Simulation summary

| Formula | Symmetry | System | Method | Remark | Result | experiment |
|---|---|---|---|---|---|---|
| MnFe4Pd11 | Cm | - | r²SCAN | - | total magnetic moment per atom 1.3 μB/atom | - |
| rock-salt CaS | - | +6.75% shear strain between [110] and [001] | PBE | - | theoretical E_gap 2.2 eV | unstrained CaS (cubic, Fm-3m): band gap = 4.52 eV (single crystal, indirect, optical absorption) |
| As1 B1 | P6₃/mmc | - | GFN1-xTB (tight binding) | - | elastic tensor component C44 4.29 GPa; Poisson's ratio (Voigt–Reuss–Hill average) 0.272 | As1 B1 (cubic, F-43m): Poisson's ratio = 0.22 |
| Ru4GeSi3 | R3 | +1.5% biaxial strain in the (0001) plane | PBEsol | - | elastic strain energy 7.903 meV atom⁻¹; mean biaxial stress (tension positive) 6.253 GPa | - |
| Gd1 O16 V4 Y3 | C222 | - | PBE+U | - | unit cell dimension a 6.373 Å; lattice parameter b 10.22 Å; lattice parameter c 10.23 Å | - |
| Se1 Te2 Zn3 | I-4m2 | - | PBE | - | reciprocal of the direction-averaged inverse hole effective mass 0.197 m₀ | - |
| Cu4In3AlO8 | P2/m | - | HSE06 | - | theoretical E_gap 1.9 eV | - |
| Te2 Zr1 | P-3m1 | - | PBE+D3(BJ) | - | average DOS within approximately ±0.2 eV of the Fermi level 0.338 states/eV per atom; mean Fermi velocity ⟨vF⟩ 5.423 10⁵ m/s | - |
| WTaSe3Te | P3m1 | -2.4% uniaxial strain along [11-20] | LDA | - | volume per atom 21 Å3/atom | - |
| Al4 As3 P1 | Pmm2 | - | PBEsol | - | polycrystalline shear modulus in the Voigt-Reuss-Hill approximation 40.82 GPa; Young's modulus (Voigt–Reuss–Hill average) 103.8 GPa; Poisson's ratio (Voigt–Reuss–Hill average) 0.272; empirical-model Hv 6.164 GPa; polycrystalline longitudinal elastic wave velocity vl 6.206 km s⁻¹ | - |
| Hf1 O6 Sn1 Zn2 | R3 | on the lattice of Zn2SnGeO6 | PBEsol | - | theoretical E_gap 2.9 eV | - |
| BaPbTi2O6 | Imm2 | -1% biaxial strain in the (001) plane | PET-MAD-S 1.6 (machine-learned potential) | - | elastic strain energy 2.570 meV atom⁻¹; mean biaxial stress (tension positive) -3.297 GPa | - |
| Cd3 Se1 Te2 | P-3m1 | at 1.5 GPa | PET-MAD-S 1.6 (machine-learned potential) | - | volume per atom 26 Å3/atom | - |
| NaLiS2 | P63/mmc | - | PBEsol | - | volume per atom 19 Å3/atom | - |
| O3 W1 | Pm-3m | - | PBE | - | volume per atom 14 Å3/atom | O3 W1 (P21/c): volume = 13.22 Å³/atom (diffraction) |
| Al2 Mg3 N4 | C2/c | -2.25% biaxial strain in the (010) plane | PET-MAD-S 1.6 (machine-learned potential) | - | volume per atom 11 Å3/atom | - |
| Be3 Ca1 O4 | Amm2 | - | PBEsol | doubtful: it includes the strain energy of another functional's geometry | heat of formation -2.5 eV per atom | - |
| Fe2 Ni3 Pt3 | Cmmm | - | MACE-MPA-0 (machine-learned potential) | - | lowest optical-branch frequency at the BZ center (negative for an imaginary mode) 88.46 cm-1 | - |
| Hf1 O4 Ti1 | I-4m2 | +1% uniaxial strain along [001] | PET-OMAD-S (machine-learned potential) | - | lowest optical-branch frequency at the BZ center (negative for an imaginary mode) -73.39 cm-1 | - |
| Co2 O1 S1 | P-6m2 | at 10 GPa | PBE | - | mean Fermi velocity ⟨vF⟩ 1.919 10⁵ m/s | - |
| InAlO3 | C2/m | - | PBEsol | - | volume per atom 11 Å3/atom | - |
| Cu2 Ga1 In1 Se4 | Aem2 | - | PBE | - | total energy with respect to the I-4-ordered phase 28.40 meV atom⁻¹ | - |
| Ge1 O4 Sn1 | Cmmm | at 2.5 GPa | rigid-ion Morse (force field) | - | volume per atom 11 Å3/atom | - |
| zinc-blende GaP | F-43m | -1.2% biaxial strain in the (001) plane | GFN1-xTB (tight binding) | - | volume per atom 22 Å3/atom | unstrained GaP (F-43m): volume = 20.24 Å³/atom (diffraction) |